Simulation summary

compound & space group & case & method & remark & result & experimental value \\
\hline
monoclinic Ge$_{2}$S$_{3}$Se & #8 & As$_\text{Se}$, 1 in 6 & HSE06+D3(BJ) & - & calculated widest DOS gap near the Fermi level E$_{F}$ 1.988 eV; calculated energy gap between occupied and unoccupied states 1.988 eV; net magnetic moment of the simulation cell (spin only) 1 μB; highest spin magnetic moment among all atomic sites 0.458 μB & - \\
WMoSTe3 & P3m1 & Sb substituting for S (next to 3 Mo), 1 in 6 & HSE06 hybrid DFT & - & calculated widest DOS gap near the Fermi level E$_{F}$ 0.201 eV; calculated energy gap between occupied and unoccupied states 0.000 eV & - \\
beta-HgS & F-43m & Pb substituting for Hg, 1 in 16 & r2SCAN meta-GGA & - & calculated widest DOS gap near the Fermi level E$_{F}$ 0.448 eV; calculated energy gap between occupied and unoccupied states 0.448 eV & HgS (F-43m): optical gap 0.54 eV (film, absorption edge from transmission and reflection) \\
orthorhombic Ga$_{5}$In$_{3}$P$_{8}$ & #38 & Sn$_\text{P}$ (site 1 of 5), 1 in 16 & r²SCAN+SOC & - & calculated widest DOS gap near the Fermi level E$_{F}$ 0.398 eV; calculated energy gap between occupied and unoccupied states 0.000 eV & - \\
tilasite (MgCaAsO$_{4}$F) & - & Na$_\text{Ca}$, 1 in 4 & HSE06 hybrid DFT & - & calculated widest DOS gap near the Fermi level E$_{F}$ 4.427 eV; calculated energy gap between occupied and unoccupied states 1.688 eV; net magnetic moment of the simulation cell (spin only) 1 μB; highest spin magnetic moment among all atomic sites 0.436 μB & - \\
rhombohedral Zn$_{3}$MgS$_{2}$Se$_{2}$ & #160 & Se$_\text{S}^{×}$ (next to 1 Mg and 3 Zn), 32-atom cell & HSE06 hybrid DFT & - & calculated widest DOS gap near the Fermi level E$_{F}$ 2.703 eV; calculated energy gap between occupied and unoccupied states 2.703 eV & - \\
rhombohedral CrCoLa$_{2}$O$_{6}$ & #148 & - & r²SCANh & doubtful & calculated widest DOS gap near the Fermi level E$_{F}$ 2.297 eV; calculated energy gap between occupied and unoccupied states 2.297 eV & - \\
orthorhombic GaAgSeTe & #24 & Sn$_\text{Ga}$, 1 in 8 & HSE06 hybrid DFT & - & calculated widest DOS gap near the Fermi level E$_{F}$ 0.716 eV; calculated energy gap between occupied and unoccupied states 0.000 eV & - \\
M-type LuTaO4 & C2/c & P substituting for O (3-fold site), 1 in 16 & LC-ωPBE & - & calculated widest DOS gap near the Fermi level E$_{F}$ 6.906 eV; calculated energy gap between occupied and unoccupied states 6.906 eV; net magnetic moment of the simulation cell (spin only) 1 μB; highest spin magnetic moment among all atomic sites 0.483 μB & - \\
tetragonal In$_{5}$AgTe$_{8}$ & #111 & Sb$_\text{Te}$ (next to 1 Ag and 2 In), 1 in 16 & HSE06 hybrid DFT & - & calculated widest DOS gap near the Fermi level E$_{F}$ 0.334 eV; calculated energy gap between occupied and unoccupied states 0.000 eV & undoped In5AgTe8 (P-42m): band gap 1.11 eV (optical) \\
cubic VAg$_{3}$Se$_{4}$ & #215 & Va$_\text{Se}^{×}$, 32-atom cell & DD-PBE0 & - & calculated widest DOS gap near the Fermi level E$_{F}$ 1.700 eV; calculated energy gap between occupied and unoccupied states 1.700 eV & - \\
trigonal CdPb$_{2}$Te$_{3}$ & #164 & - & HSE06 hybrid DFT & - & calculated widest DOS gap near the Fermi level E$_{F}$ 0.530 eV; calculated energy gap between occupied and unoccupied states 0.530 eV & - \\
Cd4Zn2S3Te3 & P3m1 & Ga substituting for Cd (site 2 of 4), 1 in 12 & HSE12 & - & calculated widest DOS gap near the Fermi level E$_{F}$ 0.460 eV; calculated energy gap between occupied and unoccupied states 0.000 eV & - \\
tetragonal cadmium chromium sulfide & #141 & Sb$_\text{Cd}$, 1 in 4 & r²SCANh & - & calculated widest DOS gap near the Fermi level E$_{F}$ 0.512 eV; calculated energy gap between occupied and unoccupied states 0.000 eV; net magnetic moment of the simulation cell (spin only) 25 μB; highest spin magnetic moment among all atomic sites 3.251 μB & undoped CdCr2S4 (spinel, Fd-3m): optical gap 1.57 eV (optical measurements) \\
rhombohedral Sn$_{2}$Na$_{3}$F$_{6}$Cl & #167 & Bi$_\text{Sn}$, 1 in 4 & HSE06 hybrid DFT & doubtful: the run may have ended in a false, metastable or unconverged electronic or spin state & calculated widest DOS gap near the Fermi level E$_{F}$ 1.617 eV; net magnetic moment of the simulation cell (spin only) 0.000 μB; highest spin magnetic moment among all atomic sites 0.000 μB & undoped Sn2Na3F6Cl (R-3c): band gap 3.88 eV (UV-vis-NIR diffuse reflectance) \\
lithium niobite (LiNbO$_{2}$) & - & Re$_\text{Li}$, 1 in 8 & r²SCAN-L & - & calculated widest DOS gap near the Fermi level E$_{F}$ 0.578 eV; calculated energy gap between occupied and unoccupied states 0.578 eV & - \\
monoclinic Ti$_{3}$HfMg$_{2}$O$_{10}$ & #8 & v$_\text{O}^{×}$ (site 4 of 10), 48-atom cell & HISS & - & calculated widest DOS gap near the Fermi level E$_{F}$ 3.577 eV; calculated energy gap between occupied and unoccupied states 1.757 eV & - \\
rhombohedral WRb$_{3}$O$_{3}$F$_{3}$ & #146 & As$_\text{O}$, 1 in 9 & M05-2X & doubtful & calculated widest DOS gap near the Fermi level E$_{F}$ 3.889 eV & - \\
ilmenite-type LN & #148 & P$_\text{O}$, 1 in 24 & DD-r²SCANH & doubtful & calculated widest DOS gap near the Fermi level E$_{F}$ 2.971 eV & undoped LiNbO3 (trigonal, R3c): band gap 4.0 eV \\
triclinic InCuBrI$_{3}$ & #1 & Se$_\text{I}$ (site 3 of 3), 1 in 15 & r2SCAN meta-GGA & - & calculated widest DOS gap near the Fermi level E$_{F}$ 1.411 eV; calculated energy gap between occupied and unoccupied states 0.142 eV & - \\
rhombohedral GaInSSe & #160 & In$_\text{Se}^{×}$ (next to 3 In), 32-atom cell & HSE06+D3(BJ) & - & calculated widest DOS gap near the Fermi level E$_{F}$ 0.522 eV; calculated energy gap between occupied and unoccupied states 0.000 eV & - \\
In2Al3PAs4 & I-4m2 & neutral Al vacancy (next to 2 As and 2 P), 30-atom cell & HSE06 hybrid DFT & - & calculated widest DOS gap near the Fermi level E$_{F}$ 1.473 eV; calculated energy gap between occupied and unoccupied states 0.000 eV & - \\
MgZnO2 & Pmm2 & Ag substituting for Zn (site 2 of 3), 1 in 8 & MS0 & - & calculated widest DOS gap near the Fermi level E$_{F}$ 1.173 eV; calculated energy gap between occupied and unoccupied states 0.000 eV & Mg0.5Zn0.5O (alloy): band gap 4.5 eV (film) \\
Te4O9 & R-3 & Br substituting for Te (6-fold site), 1 in 8 & LDA+U & - & calculated widest DOS gap near the Fermi level E$_{F}$ 1.774 eV; calculated energy gap between occupied and unoccupied states 0.000 eV & - \\
Rb2KOCl & Cmcm & neutral rubidium vacancy (VRb), periodic cell with 30 atoms & SOGGA & - & calculated widest DOS gap near the Fermi level E$_{F}$ 1.423 eV; calculated energy gap between occupied and unoccupied states 0.000 eV & - \\
trigonal PtSn$_{3}$S$_{5}$Se$_{3}$ & #156 & Al$_\text{Sn}$ (site 2 of 3), 1 in 9 & HSE06+D3(BJ) & - & calculated widest DOS gap near the Fermi level E$_{F}$ 1.045 eV; calculated energy gap between occupied and unoccupied states 0.000 eV & - \\
cubic hafnium pyrovanadate & #205 & Ag$_\text{V}$, 1 in 8 & HSE06 hybrid DFT & - & calculated widest DOS gap near the Fermi level E$_{F}$ 2.498 eV; calculated energy gap between occupied and unoccupied states 2.498 eV; net magnetic moment of the simulation cell (spin only) 2 μB; highest spin magnetic moment among all atomic sites 0.857 μB & - \\
In3GaP4 & P-4m2 & - & DFT (PBEsol) & - & calculated widest DOS gap near the Fermi level E$_{F}$ 0.703 eV; calculated energy gap between occupied and unoccupied states 0.703 eV & In0.75Ga0.25P (P63mc): band gap 1.6 eV (nanostructure, 10 K, photoluminescence assigned to band-to-band emission) \\
orthorhombic GaNi$_{2}$AgF$_{8}$ & #65 & - & HSE06 hybrid DFT & - & calculated widest DOS gap near the Fermi level E$_{F}$ 3.254 eV; calculated energy gap between occupied and unoccupied states 3.254 eV; highest spin magnetic moment among all atomic sites 1.806 μB & - \\
hexagonal MnBaCO$_{3}$F$_{2}$ & #176 & - & r2SCAN meta-GGA & - & calculated widest DOS gap near the Fermi level E$_{F}$ 3.408 eV; calculated energy gap between occupied and unoccupied states 3.408 eV & - \\
double perovskite La$_{2}$MgGeO$_{6}$ & - & Pb$_\text{La}$, 1 in 6 & HSE06 hybrid DFT & - & calculated widest DOS gap near the Fermi level E$_{F}$ 4.322 eV; calculated energy gap between occupied and unoccupied states 0.991 eV; net magnetic moment of the simulation cell (spin only) 1 μB; highest spin magnetic moment among all atomic sites 0.236 μB & - \\
ZnWO4 & P2/c & Br substituting for O (3-fold site), 1 in 16 & HISS & - & calculated widest DOS gap near the Fermi level E$_{F}$ 2.328 eV; calculated energy gap between occupied and unoccupied states 2.288 eV; net magnetic moment of the simulation cell (spin only) 1 μB; highest spin magnetic moment among all atomic sites 0.464 μB & - \\